Crystal  Space group  Method  Remark  Volume per atom [Å3/atom]  experiment
rock-salt calcium sulfide  -  DFT-PBE  -  23.3  volume = 23.03 Å³/atom (diffraction)
tin(IV) fluoride  I4/mmm  PET-OMATPES (a learned potential that was trained on r2SCAN), at its own relaxed structure and not DFT's  -  12.9  volume = 13.01 Å³/atom (diffraction)
permingeatite (Cu3SbSe4)  -  LAK  -  24.1  volume = 22.59 Å³/atom (diffraction)
rock-salt praseodymium arsenide  -  DFT (r2SCAN)  -  28.3  volume = 26.96 Å³/atom (diffraction)
W5B21  P63/m  DFT (r2SCAN)  -  8.5  -
manganese orthosilicate  Pnma  PBE+D3  D3 may have made this false  11.5  volume = 11.61 Å³/atom (diffraction)
heptachromium tricarbide  Pnma  rev-vdW-DF2  -  9.3  volume = 9.63 Å³/atom (diffraction)
Nb2Cs3AsSe11  Cc  MS2  -  32.8  volume = 31.08 Å³/atom (diffraction)